Simulation summary

r2SCAN+rVV10, harmonic run on BaY2Se4 in Pnma finished: lowest cell-doubling phonon frequency (r2SCAN, negative if imaginary) = 23 cm⁻¹, highest optical phonon frequency at the Gamma point calculated with r2SCAN without LO/TO splitting = 230 cm⁻¹, r2SCAN-calculated lowest optical vibrational frequency at Γ (minus sign for imaginary modes) = 40 cm⁻¹, first moment of the normalized r2SCAN phonon density of states = 129 cm⁻¹, r2SCAN zero-point vibrational energy = 24.0 meV per atom, first phonon bandgap edge ratio f_upper/f_lower from vdW-corrected r2SCAN (1 when no gap exists) = 1
r2SCAN+rVV10, harmonic run on monoclinic Y3NiSn3 in C2/m, monoclinic finished: lowest cell-doubling phonon frequency (r2SCAN, negative if imaginary) = 24 cm⁻¹, highest optical phonon frequency at the Gamma point calculated with r2SCAN without LO/TO splitting = 225 cm⁻¹, r2SCAN-calculated lowest optical vibrational frequency at Γ (minus sign for imaginary modes) = 50 cm⁻¹, first moment of the normalized r2SCAN phonon density of states = 130 cm⁻¹, r2SCAN zero-point vibrational energy = 24.2 meV per atom, ratio of the frequencies just above and just below the lowest phonon gap in r2SCAN (1 for a gapless spectrum) = 1
r2SCAN+rVV10, harmonic run on tetragonal Y2SnSe in I4_1/amd, tetragonal finished: lowest cell-doubling phonon frequency (r2SCAN, negative if imaginary) = 47 cm⁻¹, highest optical phonon frequency at the Gamma point calculated with r2SCAN without LO/TO splitting = 195 cm⁻¹, r2SCAN-calculated lowest optical vibrational frequency at Γ (minus sign for imaginary modes) = 68 cm⁻¹, first moment of the normalized r2SCAN phonon density of states = 133 cm⁻¹, r2SCAN zero-point vibrational energy = 24.7 meV per atom, ratio of the frequencies just above and just below the lowest phonon gap in r2SCAN (1 for a gapless spectrum) = 1
r2SCAN+rVV10, harmonic run on CaZnSe2 in Pmn21 finished: lowest cell-doubling phonon frequency (r2SCAN, negative if imaginary) = 33 cm⁻¹, highest optical phonon frequency at the Gamma point calculated with r2SCAN without LO/TO splitting = 254 cm⁻¹, r2SCAN-calculated lowest optical vibrational frequency at Γ (minus sign for imaginary modes) = 55 cm⁻¹, first moment of the normalized r2SCAN phonon density of states = 145 cm⁻¹, r2SCAN zero-point vibrational energy = 26.9 meV per atom, ratio of the frequencies just above and just below the lowest phonon gap in r2SCAN (1 for a gapless spectrum) = 1
r2SCAN+rVV10, harmonic run on zinc telluride (ZnTe) finished: lowest cell-doubling phonon frequency (r2SCAN, negative if imaginary) = 42 cm⁻¹, highest optical phonon frequency at the Gamma point calculated with r2SCAN without LO/TO splitting = 181 cm⁻¹, r2SCAN-calculated lowest optical vibrational frequency at Γ (minus sign for imaginary modes) = 181 cm⁻¹, first moment of the normalized r2SCAN phonon density of states = 129 cm⁻¹, r2SCAN zero-point vibrational energy = 24.0 meV per atom, ratio of the frequencies just above and just below the lowest phonon gap in r2SCAN (1 for a gapless spectrum) = 1.13 [measured: highest zone-centre phonon = 177 cm⁻¹ (zinc blende, single crystal, 300 K, off-resonance Raman)]
r2SCAN+rVV10, harmonic run on α-V2O5 in Pmmn finished: lowest cell-doubling phonon frequency (r2SCAN, negative if imaginary) = 46 cm⁻¹, highest optical phonon frequency at the Gamma point calculated with r2SCAN without LO/TO splitting = 1036 cm⁻¹, r2SCAN-calculated lowest optical vibrational frequency at Γ (minus sign for imaginary modes) = 64 cm⁻¹, first moment of the normalized r2SCAN phonon density of states = 425 cm⁻¹, r2SCAN zero-point vibrational energy = 79.0 meV per atom, ratio of the frequencies just above and just below the lowest phonon gap in r2SCAN (1 for a gapless spectrum) = 1.08 [measured: highest zone-centre phonon = 996 cm⁻¹ (layered V2O5 (PDF 41-1426), powder, operando Raman spectroscopy)]
r2SCAN+rVV10, harmonic run on tetragonal Ag3Te2 in P-42_1m, tetragonal finished: lowest cell-doubling phonon frequency (r2SCAN, negative if imaginary) = 26 cm⁻¹, highest optical phonon frequency at the Gamma point calculated with r2SCAN without LO/TO splitting = 159 cm⁻¹, r2SCAN-calculated lowest optical vibrational frequency at Γ (minus sign for imaginary modes) = 40 cm⁻¹, first moment of the normalized r2SCAN phonon density of states = 94 cm⁻¹, r2SCAN zero-point vibrational energy = 17.4 meV per atom, ratio of the frequencies just above and just below the lowest phonon gap in r2SCAN (1 for a gapless spectrum) = 1
r2SCAN+rVV10, harmonic run on rhombohedral HgGaSbTe in R3m, rhombohedral finished: lowest cell-doubling phonon frequency (r2SCAN, negative if imaginary) = 11 cm⁻¹, highest optical phonon frequency at the Gamma point calculated with r2SCAN without LO/TO splitting = 212 cm⁻¹, r2SCAN-calculated lowest optical vibrational frequency at Γ (minus sign for imaginary modes) = 24 cm⁻¹, first moment of the normalized r2SCAN phonon density of states = 114 cm⁻¹, r2SCAN zero-point vibrational energy = 21.2 meV per atom, ratio of the frequencies just above and just below the lowest phonon gap in r2SCAN (1 for a gapless spectrum) = 1.05
r2SCAN+rVV10, harmonic run on LiYPtSn in F-43m finished: lowest cell-doubling phonon frequency (r2SCAN, negative if imaginary) = 68 cm⁻¹, highest optical phonon frequency at the Gamma point calculated with r2SCAN without LO/TO splitting = 330 cm⁻¹, r2SCAN-calculated lowest optical vibrational frequency at Γ (minus sign for imaginary modes) = 117 cm⁻¹, first moment of the normalized r2SCAN phonon density of states = 175 cm⁻¹, r2SCAN zero-point vibrational energy = 32.6 meV per atom, ratio of the frequencies just above and just below the lowest phonon gap in r2SCAN (1 for a gapless spectrum) = 1.11
r2SCAN+rVV10, harmonic run on monoclinic Ag2TeS3 in Cc, monoclinic finished: lowest cell-doubling phonon frequency (r2SCAN, negative if imaginary) = 25 cm⁻¹, highest optical phonon frequency at the Gamma point calculated with r2SCAN without LO/TO splitting = 360 cm⁻¹, r2SCAN-calculated lowest optical vibrational frequency at Γ (minus sign for imaginary modes) = 37 cm⁻¹, first moment of the normalized r2SCAN phonon density of states = 153 cm⁻¹, r2SCAN zero-point vibrational energy = 28.4 meV per atom, ratio of the frequencies just above and just below the lowest phonon gap in r2SCAN (1 for a gapless spectrum) = 1.24